{"formula": "Ni-Sn-Bi compound Ni3SnBi", "sg": "P-6m2", "xc": "LDA", "remark": "without LO-TO splitting", "top zone-centre optical mode [cm^-1]": 271}
{"formula": "rock-salt lead(II) telluride", "xc": "WC", "remark": "without LO-TO splitting", "top zone-centre optical mode [cm^-1]": 52, "measured": "highest zone-centre phonon = 31.69 cm⁻¹ (300 K, zone-centre TO phonon)"}
{"formula": "HfGeSi4N8", "sg": "Pm", "xc": "PBE", "remark": "without LO-TO splitting", "top zone-centre optical mode [cm^-1]": 1043}
{"formula": "hcp elemental silver", "sg": "P63/mmc", "case": "-1.5% (0001) biaxial strain", "xc": "GFN1-xTB (tight binding)", "remark": "without LO-TO splitting", "top zone-centre optical mode [cm^-1]": 156}
{"formula": "lead zinc sulfide PbZn3S4", "sg": "P3m1", "xc": "LDA", "remark": "without LO-TO splitting", "top zone-centre optical mode [cm^-1]": 345}
{"formula": "Pb2CGe", "sg": "R3m", "xc": "PET-OMAD-S (machine-learned potential)", "remark": "without LO-TO splitting", "top zone-centre optical mode [cm^-1]": 442}
{"formula": "Cu-Al compound CuAl", "sg": "P-6m2", "xc": "rVV10", "remark": "without LO-TO splitting", "top zone-centre optical mode [cm^-1]": 308}
{"formula": "Mo-Cu-Al compound MoCu2Al", "sg": "P4/mmm", "xc": "MACE-MPA-0 (machine-learned potential)", "remark": "without LO-TO splitting", "top zone-centre optical mode [cm^-1]": 276}
{"formula": "Na4MgTe2Cl2", "sg": "I4/mmm", "case": "-2.25% uniaxial strain along [110]", "xc": "PBE", "remark": "without LO-TO splitting", "top zone-centre optical mode [cm^-1]": 281}
{"formula": "GaAlAsSb", "sg": "R3m", "case": "+0.8% (0001) biaxial strain", "xc": "PBEsol", "remark": "without LO-TO splitting", "top zone-centre optical mode [cm^-1]": 348}
{"formula": "rock-salt cesium bromide", "sg": "Fm-3m", "xc": "LDA", "remark": "without LO-TO splitting", "top zone-centre optical mode [cm^-1]": 87, "measured": "CsBr (Pm-3m): highest zone-centre phonon = 76.39 cm⁻¹ (measured phonon dispersion)"}
{"formula": "Ta-W compound TaW", "sg": "Cmmm", "case": "-3.6% biaxial strain parallel to (100), zero out-of-plane strain", "xc": "CHGNet 0.3.0 (machine-learned potential)", "remark": "without LO-TO splitting", "top zone-centre optical mode [cm^-1]": 142}